Calculated properties

trigonal GaSiCN in P3m1, no. 156
functional: HSE
theoretical E_g^dir: 4.130 eV

monoclinic Mg2CuN2 in C2/m, no. 12
functional: HSE
theoretical E_g^dir: 1.464 eV

monoclinic ordered Cd0.5Zn0.5S0.25Te0.5Se0.25 in Pm, no. 6
functional: HSE
theoretical E_g^dir: 1.042 eV

tetragonal ordered AlP0.5As0.5 in P-4m2, no. 115, -1% (110) biaxial strain
functional: PBEsol+D3
theoretical E_g^dir: 1.212 eV

Ga3SbAs2 in I-4m2
functional: r²SCAN
theoretical E_g^dir: 0.458 eV

monoclinic TlNbOBr4 in C2, no. 5, at a pressure of 1 GPa
functional: RS-DDH
theoretical E_g^dir: 2.294 eV

orthorhombic BaZnPt2O6 in Amm2, no. 38
functional: DD-r2SCANH
theoretical E_g^dir: 2.542 eV

monoclinic Y3Sc2InN6 in C2/m, no. 12
functional: HSE
theoretical E_g^dir: 1.702 eV

cubic InNbF6 in Fm-3m, no. 225
functional: LDA
theoretical E_g^dir: 3.459 eV

Si3Ge3N8 in R-3m, on the lattice of Zr3Si3N8
functional: HSE
theoretical E_g^dir: 2.239 eV

orthorhombic ordered BaS0.25Se0.75 in Cmmm, no. 65, -2.4% (100) biaxial strain
functional: r2SCAN-L
theoretical E_g^dir: 2.166 eV

orthorhombic Al2BN2P in Imm2, no. 44
functional: HSE
theoretical E_g^dir: 2.348 eV

monoclinic K2HOCl in P21/m, no. 11, +2% uniaxial deformation along [001]
functional: HSE
theoretical E_g^dir: 5.465 eV

Ca2SSe in R-3m
functional: DD-RSH-CAM
theoretical E_g^dir: 4.563 eV

tetragonal Al6PAs5 in P-4m2, no. 115
functional: SCAN+rVV10
theoretical E_g^dir: 1.706 eV

RbAgZnS2 in C2/c
functional: DD-RSH-CAM
theoretical E_g^dir: 2.848 eV
expt.: RbAgZnS2 (alloy, I4/mmm): band gap = 2.05 eV (UV-vis diffuse reflectance)

cadmium telluride, +4.5% [110] uniaxial strain, lateral dimensions fixed
functional: HSE
theoretical E_g^dir: 1.276 eV
expt.: unstrained CdTe (zinc blende, F-43m): band gap = 1.5 eV

GeSi2 in C2/m
functional: GGA-PBEsol
theoretical E_g^dir: 0.953 eV

rhombohedral ordered In0.6Al0.4As0.2Sb0.8 in R3m, no. 160, -1% (0001) biaxial strain
functional: HSE
theoretical E_g^dir: 0.340 eV

CuCdAlS3 in Cm, +2% biaxial strain in the (001) plane
functional: HSE
theoretical E_g^dir: 1.904 eV
strain energy per atom: 4.840 meV atom⁻¹
⟨σ_∥⟩ (tension positive): 1.844 GPa

monoclinic SnSeS4 in P2/m, no. 10
functional: optB88-vdW
theoretical E_g^dir: 1.334 eV

rhombohedral Ag2HfCl6 in R-3, no. 148
functional: DSH
theoretical E_g^dir: 6.109 eV

Sc2InBN4 in Pm
functional: PBE0
theoretical E_g^dir: 2.865 eV

RuAl2 in Fddd, +1.5% uniaxial strain along [010]
functional: GW (G0W0@HSE06)
theoretical E_g^dir: 1.674 eV

orthorhombic silica in Ibam, no. 72, -2.4% (010) biaxial strain
functional: HISS
theoretical E_g^dir: 8.921 eV
expt.: unstrained SiO2 (P42/mnm): optical gap = 8.75 eV (single crystal, 290 K, optical absorption threshold)

tetragonal Na2AuH5 in I4mm, no. 107
functional: PBEsol+SOC
theoretical E_g^dir: 1.858 eV

rhombohedral BiAlO3 in R-3, no. 148
functional: B1WC
theoretical E_g^dir: 4.626 eV

tetragonal TiSiC2 in P-4m2, no. 115, -1% uniaxial deformation along [001]
functional: GW (G0W0@PBEsol)
theoretical E_g^dir: 0.829 eV

rhombohedral ordered Cs0.5K0.5Br0.5I0.5 in R3m, no. 160, +2% uniaxial deformation along [0001]
functional: WC
theoretical E_g^dir: 3.738 eV

trigonal ordered GaSe0.5S0.5 in P3m1, no. 156
functional: r2SCAN+D3(BJ)
theoretical E_g^dir: 1.791 eV

monoclinic ordered Hf0.5Zr0.5STe in Cm, no. 8
functional: HISS
theoretical E_g^dir: 0.949 eV

NaYSeTe in I212121
functional: TASK
theoretical E_g^dir: 3.598 eV